Calculated properties

formula  symmetry  system  theory  remark  result  experimental value
TaMoB$_4$  P6/mmm  -  DFT-r2SCAN  -  computed band gap 0.00 eV  -
CuInGaO$_4$  R3m  -  DFT-r2SCAN  the magnetic order is undecided  net magnetic moment 0.15 μB/atom  -
Cu3AsS4  I-42m  compare: mixture  DFT (LDA)  -  volume in LDA 17.25 Å³ per atom; formation energy in LDA -0.268 eV per atom  Cu3AsS4 (Pmn21): volume 18.46 Å³/atom (diffraction); Cu3AsS4 (enargite, Pmn21): formation enthalpy -179 kJ/mol (298.15 K)
CuPd$_2$Br$_2$Cl$_4$  P$\bar{1}$  -  r²SCAN+rVV10  -  net magnetic moment 0.00 μB/atom  -
Y$_2$NiGe$_3$  P6/mmm  -  DFT-r2SCAN  -  formation energy -0.82 eV/atom  -
MnCo$_2$  Fd$\bar{3}$m  -  DFT-PBE  -  net magnetic moment 2.28 μB/atom  -
AuCsBr₂  I4/mcm  -  DFT-HSE06  -  computed band gap 4.09 eV  -
K8GdBi  P4/nmm  -  DFT-r2SCAN  -  computed band gap 0.00 eV  -